DFT results

| Crystal | Symmetry | Functional | Remark | Result | measured |
|---|---|---|---|---|---|
| Ga2ZnO4 | #74 | PET-OMat-S (machine-learned potential) | - | shear modulus (VRH average) 78.48 GPa; isotropic Young's modulus in the Voigt–Reuss–Hill (VRH) scheme 204.1 GPa; Voigt-Reuss-Hill Poisson ratio ν_VRH 0.300; longitudinal sound speed in the polycrystalline material 6.808 km s⁻¹; shear sound speed (polycrystalline) 3.636 km s⁻¹; θ_D from the mean sound velocity 548.0 K | Ga2ZnO4 (Fd-3m): Young's modulus = 227 GPa (polycrystal) |
| Cu2GeSe2Te | #44 | PET-OMAD-S (machine-learned potential) | - | shear modulus (VRH average) 23.70 GPa; isotropic Young's modulus in the Voigt–Reuss–Hill (VRH) scheme 63.20 GPa; Voigt-Reuss-Hill Poisson ratio ν_VRH 0.333; longitudinal sound speed in the polycrystalline material 4.002 km s⁻¹; shear sound speed (polycrystalline) 2.001 km s⁻¹; θ_D from the mean sound velocity 236.1 K | - |
| TaAlBa2O6 | #123 | PET-OMAD-S (machine-learned potential) | - | shear modulus (VRH average) 110.7 GPa; isotropic Young's modulus in the Voigt–Reuss–Hill (VRH) scheme 271.1 GPa; C11 326.1 GPa; C12 102.7 GPa; C13 97.66 GPa; C33 242.8 GPa | - |
| InMnAgSe3 | #1 | PBEsol | - | shear modulus (VRH average) 13.14 GPa; isotropic Young's modulus in the Voigt–Reuss–Hill (VRH) scheme 36.43 GPa; highest zone-center phonon frequency of the computed cell 235.0 cm-1; highest spin magnetic moment among all atomic sites 4.077 μ_B; Voigt-Reuss-Hill Poisson ratio ν_VRH 0.386; longitudinal sound speed in the polycrystalline material 3.585 km s⁻¹ | - |
| Al5CuPt2 | #6 | MACE-MPA-0 (machine-learned potential) | doubtful: it relaxed to a cell whose proportions differ from the given one's by over 8% | shear modulus (VRH average) 36.12 GPa; isotropic Young's modulus in the Voigt–Reuss–Hill (VRH) scheme 99.47 GPa; Voigt-Reuss-Hill Poisson ratio ν_VRH 0.377; longitudinal sound speed in the polycrystalline material 4.703 km s⁻¹; shear sound speed (polycrystalline) 2.091 km s⁻¹; θ_D from the mean sound velocity 286.2 K | - |
| WSi3C4 | #38 | MACE-MPA-0 (machine-learned potential) | - | shear modulus (VRH average) 99.61 GPa; isotropic Young's modulus in the Voigt–Reuss–Hill (VRH) scheme 255.8 GPa; Voigt-Reuss-Hill Poisson ratio ν_VRH 0.284; longitudinal sound speed in the polycrystalline material 7.517 km s⁻¹; shear sound speed (polycrystalline) 4.130 km s⁻¹; θ_D from the mean sound velocity 612.0 K | - |
| ordered Hf0.5Zr0.25Ti0.25N | #187 | PET-MAD-S 1.6 (machine-learned potential) | - | shear modulus (VRH average) 178.2 GPa; isotropic Young's modulus in the Voigt–Reuss–Hill (VRH) scheme 426.0 GPa; C11 483.6 GPa; C12 99.01 GPa; C13 96.36 GPa; C33 549.4 GPa | - |
| HgAg2SiTe4 | #121 | PBEsol | - | shear modulus (VRH average) 14.57 GPa; isotropic Young's modulus in the Voigt–Reuss–Hill (VRH) scheme 39.72 GPa; C11 60.86 GPa; C12 41.18 GPa; C13 43.17 GPa; C33 58.81 GPa | - |
| NbHf3N4 | #187 | MACE-MPA-0 (machine-learned potential) | - | shear modulus (VRH average) 161.6 GPa; isotropic Young's modulus in the Voigt–Reuss–Hill (VRH) scheme 408.8 GPa; C11 517.0 GPa; C12 172.3 GPa; C13 177.8 GPa; C33 523.9 GPa | - |
| AlMg2In3Y3La3 | #44 | MACE-MPA-0 (machine-learned potential) | - | shear modulus (VRH average) 22.73 GPa; isotropic Young's modulus in the Voigt–Reuss–Hill (VRH) scheme 59.22 GPa; Voigt-Reuss-Hill Poisson ratio ν_VRH 0.303; longitudinal sound speed in the polycrystalline material 3.865 km s⁻¹; shear sound speed (polycrystalline) 2.056 km s⁻¹; θ_D from the mean sound velocity 224.2 K | - |
| AuScY | #107 | SevenNet-l3i5 (machine-learned potential) | - | shear modulus (VRH average) 18.36 GPa; isotropic Young's modulus in the Voigt–Reuss–Hill (VRH) scheme 49.32 GPa; C11 84.20 GPa; C12 49.46 GPa; C13 41.87 GPa; C33 54.37 GPa | - |
| ordered Ba0.5Sr0.5ZnSi0.5Sn0.5 | #156 | PET-MAD-S 1.6 (machine-learned potential) | - | shear modulus (VRH average) 33.97 GPa; isotropic Young's modulus in the Voigt–Reuss–Hill (VRH) scheme 81.78 GPa; C11 105.5 GPa; C12 23.34 GPa; C13 24.47 GPa; C33 66.97 GPa | - |
| PbAuPr | #186 | PET-OMat-S (machine-learned potential) | - | shear modulus (VRH average) 32.62 GPa; isotropic Young's modulus in the Voigt–Reuss–Hill (VRH) scheme 83.66 GPa; C11 114.2 GPa; C12 62.60 GPa; C13 36.71 GPa; C33 88.87 GPa | - |
| Au2Fe3MnC2 | #6 | PET-OMat-S (machine-learned potential) | - | shear modulus (VRH average) 63.19 GPa; isotropic Young's modulus in the Voigt–Reuss–Hill (VRH) scheme 169.3 GPa; highest zone-center phonon frequency of the computed cell 697.9 cm-1; energy of mixing ΔE_mix (reference states: Mn2AuC and Fe2AuC, both in space group R-3m) -2.543 meV atom⁻¹; Voigt-Reuss-Hill Poisson ratio ν_VRH 0.340; longitudinal sound speed in the polycrystalline material 4.785 km s⁻¹ | - |
| CuRh2ScB | #123 | PET-OMat-S (machine-learned potential) | - | shear modulus (VRH average) 50.69 GPa; isotropic Young's modulus in the Voigt–Reuss–Hill (VRH) scheme 138.3 GPa; C11 337.0 GPa; C12 124.0 GPa; C13 76.45 GPa; C33 305.4 GPa | - |
| GaTa2C | #166 | PET-MAD-S 1.6 (machine-learned potential) | - | shear modulus (VRH average) 64.71 GPa; isotropic Young's modulus in the Voigt–Reuss–Hill (VRH) scheme 172.3 GPa; C11 281.7 GPa; C12 109.2 GPa; C13 122.6 GPa; C33 256.4 GPa | - |